First-principles data

CuGaTi2O6 in R3, Pd(Cu) center, 1 in every 4 substituted by HSEsol (remark: doubtful) => theoretical width of the largest electronic gap close to EF 1.464 eV
Sc2IrBiO8 in Cmmm, neutral V(O) center (next to 1 Bi, 1 Ir and 1 Sc), cell size N_atoms = 24 by hybrid DFT (HSE06) (remark: not the ground state; doubtful) => theoretical width of the largest electronic gap close to EF 1.470 eV
LiBaP in P-6m2, neutral V(Li) center, cell size N_atoms = 54 by DD-PBE0 => theoretical width of the largest electronic gap close to EF 0.994 eV, maximum site-projected spin moment 0.045 μB
K2SCl6 in Fm-3m, Se substituting for Cl, 1 in 24 by hybrid DFT (HSE06) => theoretical width of the largest electronic gap close to EF 1.406 eV, theoretical energy separation between the highest filled and lowest empty states 0.947 eV, net spin magnetic moment per cell 1 μB, maximum site-projected spin moment 0.526 μB
HgZn5SeTe5 in Cm by evGW0@r2SCAN => theoretical width of the largest electronic gap close to EF 1.558 eV, theoretical energy separation between the highest filled and lowest empty states 1.558 eV
TeO3 (tellurium trioxide) in P6_322, neutral H(i) center, cell size N_atoms = 48 by hybrid DFT (HSE06) => theoretical width of the largest electronic gap close to EF 1.581 eV, theoretical energy separation between the highest filled and lowest empty states 0.000 eV; vs observed: undoped TeO3 (VF3-type rhombohedral (phase I, beta-TeO3), R-3c): band gap 3.25 eV (powder)
GeSb2S4 in R3m by vdW-DF-cx => theoretical width of the largest electronic gap close to EF 0.209 eV, theoretical energy separation between the highest filled and lowest empty states 0.209 eV
LaSAt in R-3m by HSE06+D3(BJ) => theoretical width of the largest electronic gap close to EF 3.103 eV, theoretical energy separation between the highest filled and lowest empty states 3.103 eV
YAlO2S in P4mm, neutral V(O) center, cell size N_atoms = 40 by hybrid DFT (HSE06) => theoretical width of the largest electronic gap close to EF 2.527 eV, theoretical energy separation between the highest filled and lowest empty states 2.527 eV
Ga6AlAsSb6 in Imm2 by DFT (r2SCAN) => theoretical width of the largest electronic gap close to EF 0.593 eV, theoretical energy separation between the highest filled and lowest empty states 0.593 eV
YCuS2 in P21/c, Ca substituting for Y, 1 in 8 by DFT (r2SCAN) => theoretical width of the largest electronic gap close to EF 1.620 eV, theoretical energy separation between the highest filled and lowest empty states 0.000 eV
TiSiO4 (titanium orthosilicate) in P-42_1m, neutral O(i) center, cell size N_atoms = 48 by r2SCAN0 => theoretical width of the largest electronic gap close to EF 4.681 eV, theoretical energy separation between the highest filled and lowest empty states 4.681 eV
CsRbLi2Br4 in Amm2, I(Br) center (site 2 of 3), 1 in every 16 substituted by HISS => theoretical width of the largest electronic gap close to EF 5.812 eV, theoretical energy separation between the highest filled and lowest empty states 5.812 eV
MgHg2STe2 in Cm, Se(Te) center (next to 3 Hg and 1 Mg), 1 in every 12 substituted by DD-r2SCANH => theoretical width of the largest electronic gap close to EF 0.924 eV, theoretical energy separation between the highest filled and lowest empty states 0.924 eV
YAuO2 in R-3m, neutral Y(i) center, cell size N_atoms = 28 by DFT (r2SCAN) => theoretical width of the largest electronic gap close to EF 0.496 eV, theoretical energy separation between the highest filled and lowest empty states 0.000 eV
Ga2AlP2As in P3m1 by hybrid DFT (HSE06) => theoretical width of the largest electronic gap close to EF 2.000 eV, theoretical energy separation between the highest filled and lowest empty states 2.000 eV
Ga3AlP4 in P3m1, In(Al) center (site 1 of 2), 1 in every 6 substituted by DFT (LDA) => theoretical width of the largest electronic gap close to EF 1.301 eV, theoretical energy separation between the highest filled and lowest empty states 1.301 eV
SnGeSi10 in P3m1, Al(Si) center (site 9 of 10), 1 in every 40 substituted by hybrid DFT (HSE06) => theoretical width of the largest electronic gap close to EF 0.403 eV, theoretical energy separation between the highest filled and lowest empty states 0.000 eV
RaPdO2 in Cmcm, Sr substituting for Ra, 12.5% Sr by hybrid DFT (HSE06) => theoretical width of the largest electronic gap close to EF 2.566 eV, theoretical energy separation between the highest filled and lowest empty states 2.566 eV
Ag3PS4 (silver thiophosphate) in Pmn2_1, Ta(Ag) center (site 1 of 2), 1 in every 12 substituted by DD-PBE0 => theoretical width of the largest electronic gap close to EF 1.436 eV, theoretical energy separation between the highest filled and lowest empty states 1.436 eV; vs observed: undoped Ag3PS4 (Pmn21): band gap 2.43 eV (powder, diffuse reflectance)
zero-dimensional perovskite tetracesium lead hexabromide, Cu(Pb) center, 1 in every 4 substituted by DFT (r2SCAN) => theoretical width of the largest electronic gap close to EF 3.153 eV, theoretical energy separation between the highest filled and lowest empty states 1.080 eV; vs observed: undoped Cs4PbBr6 (R-3c): optical gap 3.6 eV (powder, 295 K, diffuse reflectance)
Ge3Si in Pmma, C(Ge) center (site 1 of 3), 1 in every 24 substituted by DD-RSH-CAM => theoretical width of the largest electronic gap close to EF 0.379 eV, theoretical energy separation between the highest filled and lowest empty states 0.379 eV
wolframite indium tantalate in P2/c by GW (G0W0 from r2SCAN) => theoretical width of the largest electronic gap close to EF 5.465 eV, theoretical energy separation between the highest filled and lowest empty states 5.465 eV
BaTiO3 in Amm2, In substituting for Ti, 1 in 8 by DFT (PBEsol) => theoretical width of the largest electronic gap close to EF 2.476 eV, theoretical energy separation between the highest filled and lowest empty states 0.000 eV; vs observed: undoped BaTiO3 (tetragonal, P4mm): band gap 3.2 eV (approximate)